Calculated properties

With PET-OMAD-S (machine-learned potential), we obtain for a neutral In interstitial in CuPt-ordered GaInAs2 (space group R3m) (28-atom cell, from the pure elements) a formation energy of 2.4 eV. With RPBE, we obtain for hcp Li a density of states within about 0.2 eV of the Fermi level of 0.491 states/eV per atom and a mean Fermi velocity of 7.734 10⁵ m/s. With PBEsol, we obtain for rock salt ScSb(001) (slab thickness = 14.7 Å) (remark: doubtful: it includes the strain energy of another functional's geometry) a surface energy of 0.7 J/m2. With rev-vdW-DF2, we obtain for In substituting for Ta in TaWS2Se2 (space group P-6m2) (1 in 4) (remark: doubtful: it includes the strain energy of another functional's geometry) a substitution energy of 4.0 eV. With PBEsol, we obtain for GeCSi6O16 (space group P-4) an electron effective mass of 0.65 m_e. With PBEsol, we obtain for SnGeSi (space group C2) a volume of 25 Å³/atom. With PBE, we obtain for Ti2Co4AgAl (space group Cmmm) a density of states within about 0.2 eV of the Fermi level of 0.442 states/eV per atom. With PBEsol, we obtain for Mg2CdZn2S5 (space group R3m) a bulk modulus of 65 GPa. With MACE-MPA-0 (machine-learned potential), we obtain for a neutral lithium interstitial in ThHf2O6 (space group P-31m) (27-atom supercell, referenced to the pure elements) a formation energy of -0.5 eV. Calculations on nitrogen replacing sulfur (next to 3 W) in ordered W0.5Mo0.5S2 (space group P-6m2) (substituted fraction x = 1/16) with PBE+D3(BJ) yield a substitution energy of 1.7 eV. With PBE0@PBE, we obtain for BeZnSe2 (space group P3m1) a calculated widest gap near the Fermi level of 4.067 eV and a calculated gap between filled and empty levels of 4.067 eV. With HSE06@PBE, we obtain for TaNO (space group C2/m) a calculated band gap of 3.6 eV. In experiments on TaNO (C2/m), the band gap is 2.03 eV (powder, optical). Calculations on SnGeBi4S8 (space group C2/m) with HSE06 yield a calculated band gap of 1.0 eV. Calculations on Ga2AlPAs2(100) (space group I-4m2) (slab thickness = 5.9 Å) with PBEsol yield a surface energy of 0.8 J/m2. With PBEsol, we obtain for a (11-20)-cut slab of Ti (t ≈ 7 Å, outermost Ti atoms replaced with Ni) a density of states within about 0.2 eV of the Fermi level of 0.996 states/eV per atom. Calculations on niobium replacing zirconium in HfZrCN (space group R3m) (substituted fraction x = 1/7) with PBE yield a density of states within about 0.4 eV of the Fermi level of 0.254 states/eV per atom. With PBEsol, we obtain for cadmium replacing scandium in LuScSi2O7 (space group C2) (substituted fraction x = 1/4) (remark: doubtful: the cells may be in different spin or electronic states, so their differences needn't come from the stated change) a calculated widest gap near the Fermi level of 4.386 eV. With r2SCAN+rVV10, we obtain for InBP2(11-20) (space group R3m) (slab thickness = 7.3 Å) (remark: doubtful: it includes the strain energy of another functional's geometry) a surface energy of 0.4 J/m2. Calculations on AlInI6O18 (space group P3) with LDA (remark: doubtful) yield an electron effective mass of 0.88 m_e. Calculations on MgCdZn2O4 (space group Amm2) with PBE yield a formation energy of -1.6 eV/atom. Calculations on the (100) surface of orthorhombic NiGe (space group Pnma) (7.9 Å film) with LDA yield a surface energy of 2.3 J/m2. With revPBE, we obtain for oxygen replacing nitrogen (next to 1 Ge and 2 Si) in ordered Ge1.5Si1.5N4 (space group P-6) (substituted fraction x = 1/24) a calculated widest gap near the Fermi level of 2.183 eV and a calculated gap between filled and empty levels of 0.000 eV. Calculations on Ge3C (space group P3m1) with PET-OMat-S (machine-learned potential) yield an elastic constant C44 of 47.39 GPa. With PBEsol, we obtain for CdHg2Zn2Te5(010) (space group Imm2) (slab thickness = 6.7 Å) an electron affinity of 3.9 eV. With HSE06, we obtain for Al3PN2(110) (space group Cmc2_1) (slab thickness = 10.1 Å) an ionization potential of 6.2 eV. With SevenNet-l3i5 (machine-learned potential), we obtain for RuCo5Ni (space group Cm) a volume of 11 Å³/atom. Calculations on CoFe (space group Cmmm) with LDA (VWN) yield a magnetic moment of 2.1 μB/atom. Experiment gives CoFe (ordered CsCl type, Pm-3m) a saturation moment per atom of 2.5 μB (298 K, atomically ordered, approximate value). With r2SCAN, we obtain for gallium replacing silicon in hexagonal WSi2 (substituted fraction x = 1/18) a substitution energy of 0.1 eV. Calculations on WAs(110) (space group I4_1md) (slab thickness = 4.7 Å) with PBEsol yield a work function of 4.8 eV. With SevenNet-l3i5 (machine-learned potential), we obtain for PbGe3SSeTe2 (space group Pmm2) a formation energy of -0.2 eV/atom. With GLLB-SC, we obtain for ordered Hg0.125Zn0.875Se (space group Pm) a hole mass (harmonic mean over directions) of 0.309 m_e. Calculations on γ-TiCu(001) (space group P4/nmm) (slab thickness = 11.7 Å) with EAM (force field) yield a surface energy of 1.8 J/m2.